Simulation summary

| Formula | Symmetry | System | Theory | Remark | Result | experiment |
|---|---|---|---|---|---|---|
| thortveitite-type In2Si2O7 | - | -0.8% uniaxial strain along [010] | PET-OMAD-S (machine-learned potential) | - | E(ε) − E(0) 0.289 meV atom⁻¹; stress along the uniaxial loading direction (positive for tension) -0.981 GPa | - |
| Nb6V4CrFe | C2/m | - | PET-OMat-S (machine-learned potential) | - | K0 177 GPa | - |
| ScRh3B2 | P6/mmm | +4.5% shear strain between [0001] and [1-100] | r2SCAN+SOC | - | electronic DOS in a window of about ±0.2 eV centered on the Fermi energy 0.392 states/eV per atom; E(ε) − E(0) 8.955 meV atom⁻¹; shear component of the stress tensor 5.060 GPa | - |
| Cs2AsCl5 | I4mm | - | DFT (r2SCAN) | - | mh* (harmonic average over directions) 2.619 m₀ | - |
| chalcopyrite ZnSnN2 | - | -0.5% biaxial strain in the (001) plane | r2SCAN+D3(BJ) | - | cell volume per atom 13 Å³/atom | - |
| Mg3Pt2ZnGa3 | P-62m | - | DFT-PBEsol | - | frequency of the lowest Γ-point optical mode (negative values denote imaginary frequencies) 80.18 cm-1; basal-plane resistivity due to electron-phonon scattering at room temperature 12.39 micro-ohm cm; phonon-induced electrical resistivity in the c direction at room temperature 11.94 micro-ohm cm; dimensionless electron–phonon coupling λel-ph 0.339; electronic MFP λe (T = 300 K) 12.67 nm | - |
| HgMn4S2Te3 | R3m | - | MACE-MPA-0 (machine-learned potential) | not the ground state | formation enthalpy -0.3 eV per atom | - |
| BaPtSn2Si | I4mm | - | mBEEF | - | cell volume per atom 24 Å³/atom | - |
| A15 V3Al | - | - | optB86b-vdW | doubtful | net spin moment 0.1 μB per atom | - |
| TiO2 | P3_221 | - | rigid-ion Morse (force field) | - | cell volume per atom 19 Å³/atom | TiO2 (P42/mnm): volume = 10.40 Å³/atom (diffraction) |
| Tl4Bi | P-3m1 | - | hybrid DFT (HSE06) | - | formation enthalpy 0.0 eV per atom | - |
| TaV2W2Mo | Amm2 | - | DFT (LDA) | doubtful: it includes the strain energy of another functional's geometry | formation enthalpy -0.1 eV per atom | - |